DFT results

crystal  space group  system  theory  volume [Å³/atom]  experiment
PtCu5  C2/m  -  MEAM (force field)  12  -
ordered InGa0.5Al0.5O3  R3  (0001) plane strained biaxially by -4.5%  DFT (PBEsol)  10  -
zinc-blende GaN  F-43m  -  r2SCAN+D4  11  GaN (P63mc): volume = 11.52 Å³/atom (diffraction)
SnNiPF  P4/mmm  P = 4 GPa  DFT-LDA  15  -
MgGeO2  C2/m  P = 5 GPa  rev-vdW-DF2  11  -
PtNiSi2  P4mm  -  RPBE  14  -
Sr2InVS6  Pmm2  P = 2 GPa  PET-OMAD-S (machine-learned potential)  23  -
MgS  P63mc  P = 4.5 GPa  CHGNet 0.3.0 (machine-learned potential)  21  MgS (Fm-3m) at ambient pressure: volume = 17.61 Å³/atom (diffraction)